Bi2Fe4O9 (Pbam): theory against experiment

Bulk modulus
- calculated, r2SCAN+rVV10: 92 GPa
- calculated, r2SCAN+U: 89 GPa
- calculated, DFT (r2SCAN): 89 GPa
- lab: 74 GPa (X-ray diffraction in a diamond anvil cell)

Density
- calculated, hybrid DFT (HSE06): 6.36 g/cm³
- calculated, r2SCAN+rVV10: 6.52 g/cm³
- calculated, r2SCAN+U: 6.35 g/cm³
- calculated, DFT (r2SCAN): 6.41 g/cm³
- calculated, r2SCANh: 6.44 g/cm³
- lab: 6.51 g/cm³ (orthorhombic, ceramic)
- lab: 6530 kg/m³, or 6.53 g/cm³

Highest zone-center phonon (calculated without LO-TO splitting)
- calculated, r2SCAN+U: 821 cm⁻¹
- calculated, PBEsol+U: 811 cm⁻¹
- lab: 812 cm⁻¹ (FTIR powder absorption)